Calculated properties

Compound	Space group	System	Functional	Remark	Result	observed
monoclinic Mo₅Ti₂	C2/m	-	EAM (force field)	-	G_VRH 96.28 GPa; isotropic Young's modulus in the Voigt–Reuss–Hill (VRH) scheme 249.0 GPa; Poisson's ratio νH in the Hill approximation 0.293; polycrystalline longitudinal sound velocity 6.226 km/s; polycrystalline shear wave velocity 3.368 km/s; Debye temperature from elastic constants 443.3 K	-
monoclinic MoWSi₄ (100) surface	C2/m	15.6 Å slab	PBE	doubtful: it includes the strain energy of another functional's geometry	surface formation energy 2.4 J/m2	-
cubic dinickel silicide (110) surface	Fm3̄m	16.9 Å slab	PBEsol	-	workfunction 4.9 eV	Ni2Si (Pnma): work function 4.94 eV
monoclinic Si₇C	C2/m	neutral Si vacancy defect (VSi) (site 1 of 7), supercell of 32 atoms	PBEsol	-	mean outward NN displacement Δr around the defect 0.076 angstrom; max. displacement of host atoms 0.583 angstrom	-
Ruddlesden–Popper Ti₂Sr₃O₇	I4/mmm	neutral Ti vacancy defect (VTi), 24 atoms per supercell, pure elements as reference	r2SCAN	doubtful: it includes the strain energy of another functional's geometry	energy of formation 15.9 eV	-
CdPb	P-6m2	(11-20) surface, 10.2 Å film	PBEsol	-	computed band gap Eg 0.0 eV	-
ZrTiN2	P-6m2	(11-20) surface, 6.1 Å film	vdW-DF-cx	-	computed band gap Eg 0.0 eV	-
tetragonal indium (100) surface	I4/mmm	10.1 Å slab	WC	doubtful	electronic density of states near the Fermi level (within about 0.2 eV) 0.558 states/eV per atom	-
orthorhombic MoZrP₂	Imm2	-	PBEsol	-	mean atomic volume 16 Å³ per atom	-
monoclinic AlGa₃P₃As	Cm	-	HSE06@PBE	-	computed min. direct gap 2.101 eV	-
MnNi2Ge2	Cmcm	(001) surface, 9.9 Å film	PBE	-	mean nearest-neighbour (NN) spacing 2.387 angstrom; vertical distance between the film's topmost and bottommost nuclei 7.986 angstrom; closest atom–atom distance 2.334 angstrom	-
tetrataenite (FeNi)	-	neutral Ni vacancy defect (VNi), supercell of 32 atoms	HSE06	-	total magnetic moment per cell 57.97 Bohr magnetons; largest single-site spin moment (m_max) 3.214 Bohr magnetons	-
monoclinic hafnium germanate	P2/c	-	PET-MAD-S 1.6 (machine-learned potential)	-	mean atomic volume 12 Å³ per atom	HfGeO4 (I41/a): volume 10.34 Å³/atom (diffraction)
trigonal Ga₂InPAs₂	P3m1	Pb atom occupying an In lattice site (PbIn), sublattice concentration 1/4	PBE+D3	doubtful: it includes the strain energy of another functional's geometry	substitutional energy 1.2 eV	-
cubic Co₂BeSi (110) surface	Fm3̄m	5.6 Å slab	LDA	-	computed band gap Eg 0.0 eV	-
hexagonal In₅Ta₆	P6₃/mmc	Pb atom occupying an In lattice site (PbIn) (next to 9 Ta), sublattice concentration 1/20	PBE	-	substitutional energy 0.7 eV	-
orthorhombic TiAg₂BaSe₄ (001) surface	I222	12.6 Å slab	PBEsol	-	ionization potential 5.1 eV	-
orthorhombic zirconium diphosphide (010) surface	Pnma	5.2 Å slab	LDA	doubtful: it includes the strain energy of another functional's geometry	surface formation energy 1.6 J/m2	-
body-centered cubic potassium metal (110) surface	-	18.7 Å slab	PBE	-	computed band gap Eg 0.0 eV	bulk K (bcc, Im-3m): band gap 0 eV (a metal, no gap)
trigonal ZnMgSe₂	P3m1	neutral Zn vacancy defect (VZn), supercell of 36 atoms	WC	-	total magnetic moment per cell 1.997 Bohr magnetons; largest single-site spin moment (m_max) 0.370 Bohr magnetons	-
cubic Al₄As₃P	P4̄3m	-	PBE+D3(BJ)	-	bulk modulus 76 GPa	-
TiNbCN	I-4m2	-	revPBE	doubtful: it includes the strain energy of another functional's geometry	enthalpy of formation -1.0 eV/atom	-
orthorhombic Pt₂GeSi (010) surface	Pmc2₁	18.0 Å slab	PBEsol	doubtful	electronic density of states near the Fermi level (within about 0.2 eV) 0.374 states/eV per atom	-
Ge5C	P-1	neutral Ge vacancy (site 4 of 5), 24-atom cell	PBE	-	electronic density of states near the Fermi level (within about 0.4 eV) 0.258 states/eV per atom	-